Computed values

compound & symmetry & case & functional & calculated VBM–CBM gap [eV] & experiment \\
\hline
CrNbN & P4/nmm & - & r²SCAN & 0.0 & - \\
α-Sr$_3$(PO$_4$)$_2$ & R-3m & - & DD-r2SCANH with spin-orbit coupling & 9.6 & - \\
Br3 Cl1 Li4 & I-42m & - & an optimally tuned hybrid with spin-orbit coupling & 8.4 & - \\
As1 Os1 Sb1 & P2/m & - & r²SCAN & 0.6 & - \\
Ba1 Bi2 O6 & P-31m & - & HSE06 & 2.6 & optical gap 1.93 eV (diffuse reflectance) \\
Cl1 H1 O1 Rb2 & P2$_1$/m & - & r2SCAN+rVV10 & 4.2 & - \\
Cr1 F6 W1 & R3 & - & r2SCAN+U & 2.7 & - \\
F2 Li1 N1 Zr1 & R3m & start: r²SCAN & GW (G0W0@r2SCAN) & 5.5 & - \\
Ir1 P1 Sb1 & P2$_1$/c & - & r²SCAN & 1.1 & - \\
Ca1 P1 & P-62m & - & r2SCAN+rVV10 & 0.6 & - \\
B4 Ni5 Zn1 & C2/m & - & GGA-PBE & 0.0 & - \\
Co2 H1 O4 & P2/m & - & r²SCAN & 0.0 & - \\
SrZn2N2 & P-3m1 & - & DD-RSH-CAM with spin-orbit coupling & 2.0 & band gap 1.6 eV (powder) \\
La2GeI2 & P63/mmc & - & HSE06 & 0.8 & - \\
ilmenite CdTiO$_3$ & - & - & HSE06 & 4.7 & CdTiO3 (R-3): band gap 3.98 eV (film, 125.07 nm, UV-Vis transmission) \\
Hf1 Lu1 O6 Ta1 & Imm2 & - & HSE06 & 4.1 & - \\
O7 Pb2 Y2 & Fd-3m & - & DD-r2SCANH with spin-orbit coupling & 2.9 & - \\
Na2MgSc2S5 & R3m & - & DD-r2SCANH & 2.7 & - \\
Bi1 O6 Pb2 V1 & Cmc2$_1$ & - & HSE06 & 3.8 & - \\
As1 Ca4 O1 Sb1 & P4/nmm & - & r2SCAN+rVV10 & 1.4 & - \\
Cs6 Pb3 Sn4 Tl2 & P1 & - & r²SCAN & 0.8 & - \\
NaLi3TiO4 & I222 & - & r2SCANh & 6.3 & - \\
Co1 K1 O2 & Cmcm & - & r2SCAN+rVV10 & 1.2 & - \\
KB2PO6 & P21 & - & r²SCAN & 6.5 & - \\
CeTl & Cmcm & - & r²SCAN & 0.0 & - \\
Al1 H4 K1 & I4$_1$/a & - & evGW0 & 8.0 & - \\
F6 Tc1 V1 & R-3 & - & r2SCANh & 1.3 & - \\
Li1 N2 O6 Rb1 & Cm & - & HSE06 & 4.7 & - \\
Cl1 Co1 Se1 & P-3m1 & - & r2SCAN+rVV10 & 1.0 & - \\
Cu1 F1 H1 O1 & Pna2$_1$ & - & r²SCAN & 0.9 & - \\
Br6 Cs2 Nb1 V1 & P-3m1 & - & r2SCAN+U & 1.8 & - \\
As2 P1 Si3 & Amm2 & - & HSE06 & 2.0 & - \\